Calculations on O<sub>8</sub>P<sub>4</sub>Zr<sub>7</sub> (P-1, triclinic) with mBJ yield a calculated smallest direct gap of 1.387 eV. With PBEsol, we obtain for FeGeMn (P6<sub>3</sub>/mmc, hexagonal) a net moment of 0.90 μB per atom. Calculations on Sr2ZrNbO6 (P4/mmm) (at 4 GPa) with PBE yield a lattice constant a of 4.083 Å, a lattice constant c of 8.185 Å, a density of 5.541 g/cm³, a mean distance to the nearest neighbour of 2.199 Å, a shortest distance from Sr to its first shell of neighbours of 2.881 Å and a longest distance from Sr to its first shell of neighbours of 2.900 Å. Calculations on F<sub>5</sub>Ge<sub>2</sub>O (C2/m, monoclinic) with LDA (remark: without LO-TO splitting) yield a top optical phonon of 804 cm⁻¹. In the lab, unstrained InSb (zincblende, F-43m) shows a density of 5.75 g/cm³ (single crystal). Calculations on InSb (Pmmn) (-0.75% uniaxial strain along [100]) with PBE yield a lattice constant a of 5.582 Å, a lattice constant b of 6.140 Å, a lattice constant c of 3.290 Å, a density of 6.968 g/cm³, a mean distance to the nearest neighbour of 3.070 Å and a shortest distance from Sb to its first shell of neighbours of 3.070 Å. With LDA, we obtain for As<sub>6</sub>B<sub>5</sub>Sc (Amm2, orthorhombic) a density of states within about 0.4 eV of the Fermi level of 0.363 states/eV per atom. Calculations on CoFePt (I4mm, tetragonal) with WC yield a density of states within about 0.2 eV of the Fermi level of 1.116 states/eV per atom, a mean Fermi velocity of 2.981 10⁵ m/s, a spin polarisation near the Fermi level of -50.18 % and a largest spin moment on one atom of 2.707 μB. Experiment gives LuTaO4 (P2/c) a volume of 11.92 Å³/atom (diffraction). With MACE-MPA-0+D3(BJ) (machine-learned potential), we obtain for LuTaO4 (P2/c) a volume of 11.8 Å³ per atom. With r2SCAN, we obtain for Cd<sub>2</sub>HgSTe<sub>2</sub> (Imm2, orthorhombic) (under uniaxial strain of -0.8% in the [001] direction) a volume of 31.9 Å³ per atom. Calculations on Ta4NbHfC4 (C2/m) with WC (remark: doubtful: it includes the strain energy of another functional's geometry) yield an energy of formation of -0.74 eV per atom. Calculations on GeSi<sub>3</sub>Ti<sub>4</sub> (P2/m, monoclinic) (under uniaxial strain of +0.75% in the [100] direction) with PET-MAD-S 1.6 (machine-learned potential) yield a volume of 14.9 Å³ per atom. Calculations on cubic CaF<sub>2</sub> (shear strain of +6.75% between the [001] and [110] directions) with PBEsol yield a mean distance to the nearest neighbour of 2.295 Å, a shortest distance from F to its first shell of neighbours of 2.295 Å and a longest distance from F to its first shell of neighbours of 2.404 Å.